According to HSE06 hybrid DFT, Zn2PCl (P3m1) (+1.5% biaxial strain in the (0001) plane) has a computed bandgap of 0.5 eV.
According to GGA-PBEsol, trigonal Cd1 Mg1 Se2 (No. 156) has a formation energy per atom of -0.9 eV atom⁻¹.
At the GGA-PBEsol level, a 2D slab of Br4 Ni1 Sn1 (remark: doubtful) shows a magnetization M of 0.3 μ_B/atom.
At the PBE0@PBE level, RbBSe3 (P21/c) (+1.6% biaxial strain in the (100) plane, other dimensions held) shows a computed lowest direct bandgap of 3.356 eV.
At the PW91+SOC level, tetragonal C1 Ge1 Sn2 (No. 115) (at 1.5 gigapascals) shows an electronic DOS g(EF) of 0.112 states/eV per atom.
At the PET-OMat-S (machine-learned potential) level, ReO3-type WO3 (+1.6% biaxial strain in (110), no Poisson relaxation) shows an E_strain of 11.77 meV per atom and a mean in-plane normal stress in the tension-positive convention of 7.979 GPa.
Experimentally, Ba1 Cr2 O4 (Pmmn) has a volume of 13.37 Å³/atom (diffraction). At the PBE+U level, orthorhombic Ba1 Cr2 O4 (No. 31) shows a volume per atom of 14 Å3/atom.
Measurements on BaF2 (Fm-3m) find a band gap of 10.6 eV (probably a direct gap, at 298 K, by two-photon absorption). According to HSE06 hybrid DFT, cubic BaF2 (Fm-3m) has a computed bandgap of 8.5 eV.
As measured, unstrained Si3N4 (P63/m) has a volume of 10.39 Å³/atom (200 K, diffraction). According to PET-OMat-S (machine-learned potential), β-Si3N4 (P63/m) (+1.2% uniaxial strain along [1-100]) has a volume per atom of 11 Å3/atom.
At the r2SCAN meta-GGA level, delafossite CuRhO2 shows a hole eff. mass (directional harmonic avg.) of 2.171 mₑ.
According to PET-OMat-S (machine-learned potential), trigonal C1 O8 Si2 Sn1 (No. 156) (at 1.5 gigapascals) has a volume per atom of 18 Å3/atom.
At the SevenNet-0+D3(BJ) (machine-learned potential) level, hexagonal Ga1 In1 O6 Y2 (No. 187) (remark: without LO-TO splitting) shows a highest optical phonon frequency at Γ of 682 cm-1.
According to HSE06@PBE, tetragonal Hf1 O5 W1 (No. 107) (at 9 gigapascals) has a computed lowest direct bandgap of 3.459 eV.
At the GGA-PBE level, orthorhombic Hf1 Si4 Ti1 (No. 38) (-1% [001] uniaxial strain) shows an E_strain of 0.782 meV per atom and an axial stress under uniaxial loading (tensile positive) of -1.513 GPa.
At the AM05 level, orthorhombic Cl3 K1 Na2 (No. 71) shows a volume per atom of 26 Å3/atom.
At the PET-MAD-S 1.6 (machine-learned potential) level, B1 VC ((001)-plane biaxial strain: -0.8%) shows an E_strain of 2.366 meV per atom and a mean in-plane normal stress in the tension-positive convention of -5.379 GPa.
According to PBEsol+D3(BJ), β-Sn (I41/amd) (at 2 GPa) has a density of states within about 0.2 eV of the Fermi energy of 0.448 states/eV per atom and an average vF of 13.24 10⁵ m/s.
Experimentally, NbC (Fm-3m) has a = 4.446 Å (face-centred cubic) and a density of 7.78 g/cm³ (B1 (rock salt)). At the GGA-PBEsol level, rock-salt NbC shows a unit cell dimension a of 4.447 Å, a density of 7.923 g/cc and a mean distance to the closest neighbouring atom of 2.224 Å.
According to GGA-PBEsol, HfZr2TaO8 (P-4m2) (-2% biaxial strain in the (100) plane) has a volume per atom of 11 Å3/atom.
As measured, Pt1 Si1 (B31, Pnma) has a band gap of 0 eV (a metal, no gap). According to RPBE, cubic Pt1 Si1 (No. 221) has a computed bandgap of 0.0 eV.
According to GGA-PBE, Na2MnCl4 (Pbam) (+3% uniaxial strain along [001]) has a hole eff. mass (directional harmonic avg.) of 2.484 mₑ, a maximum spin magnetic moment on a single atom of 4.468 Bohr magnetons, an E_strain of 2.056 meV per atom and an axial stress under uniaxial loading (tensile positive) of 0.985 GPa.
At the PET-MAD-S 1.6 (machine-learned potential) level, orthorhombic Hf1 O4 Ti1 (No. 47) ((001)-plane biaxial strain: +2%) shows a volume per atom of 12 Å3/atom.
At the SevenNet-l3i5 (machine-learned potential) level, Sr2AsF (P4/mmm) (-1% biaxial strain in the (001) plane) (remark: without LO-TO splitting) shows a highest optical phonon frequency at Γ of 229 cm-1.
According to GGA-PBEsol, rhombohedral Hg3 Pb1 S4 (No. 160) has a volume per atom of 28 Å3/atom.
At the HSE06 hybrid DFT level, orthorhombic Cd3 Mg5 S8 (No. 16) (remark: doubtful: it includes the strain energy of another functional's geometry) shows an energy difference ΔE with respect to the P-4 ordered configuration of 1.023 meV per atom.
According to LAK, tetragonal O7 Sr3 Zr2 (No. 139) (same cell size and shape as Sr3Ti2O7) has a hole eff. mass (directional harmonic avg.) of 1.369 mₑ.
According to DFT-LDA, a 2D slab of Pb2 S1 Se1 (+4% uniaxial strain along the shortest lattice vector, other dimensions fixed) has an E_strain of 11.51 meV per atom and a uniaxial stress (tension positive) of 2.010 N/m.
According to r2SCAN meta-GGA, B1 CdO has a max. Γ phonon freq. (computed cell) of 452.6 cm-1.
At the SevenNet-0 (machine-learned potential) level, L12 TiNi3 (Pm-3m) shows a speed of sound (longitudinal, polycrystalline) of 5.956 km/s, a polycrystalline shear wave velocity of 2.734 km/s and a θD from elastic constants of 403.6 K.
In experiments on CaSi (Cmcm), the highest zone-centre phonon is 355.9 cm⁻¹ (film, micro-Raman at room temperature). At the PET-OMat-S (machine-learned potential) level, CrB-type CaSi (at 6 gigapascals) (remark: without LO-TO splitting) shows a highest optical phonon frequency at Γ of 424 cm-1.
At the revTPSS level, rhombohedral S1 Te1 W1 (No. 160) (remark: doubtful: it includes the strain energy of another functional's geometry) shows a formation energy per atom of -0.2 eV atom⁻¹.
At the r2SCAN meta-GGA level, rhombohedral Al2 Ga1 In1 O6 (No. 146) shows a conduction-band effective mass of 0.31 mₑ.